Simulation summary

Within r2SCAN, rhombohedral La3C in R-3m, No. 166 (lattice fixed to that of Y3C) is found to have a density of states within about 0.2 eV of the Fermi level of 1.055 states/eV per atom, a mean Fermi velocity of 2.937 10⁵ m/s, a Drude plasma energy (mean over directions) of 3.843 eV, a Drude plasma energy (in the basal plane) of 3.832 eV, a Drude plasma energy (along c) of 3.866 eV and a resistivity times mean free path, ρλ (mean over directions) of 13.08 10⁻¹⁶ Ω m².
Within HSE06, rhombohedral Pb2CdSnS4 in R3m, No. 160 (lattice fixed to that of Pb2CdSnSe4) (remark: doubtful: a control may not isolate what it is meant to, or may not be quite as described) is found to have a calculated smallest direct gap of 1.340 eV.
cubic CaCdAgIn in F-43m, No. 216 was studied in HSE06, where its formation energy equals -0.30 eV/atom.
tetragonal ordered MgS0.8Te0.2 in I-4m2, No. 119 (+1% (001) biaxial strain) was studied in r²SCAN+D3(BJ)-ATM, where its volume equals 24.4 Å³/atom.
Within LDA, tetragonal RbMgAgTe2 in I-4m2, No. 119 is found to have a volume of 29.2 Å³/atom.
Within HSE06, orthorhombic InAl2N3 in Imm2, No. 44 is found to have a calculated band gap of 2.93 eV.
orthorhombic HgZn5Te6 in C222, No. 21 was studied in PBEsol, where its transverse speed of sound in a polycrystal equals 1.884 km/s and its elastic Debye temperature equals 204.2 K.
In the lab, SnO (P4/nmm) shows a volume of 17.48 Å³/atom (diffraction). SnO in Pca21 was studied in r²SCAN+rVV10, where its volume equals 19.0 Å³/atom.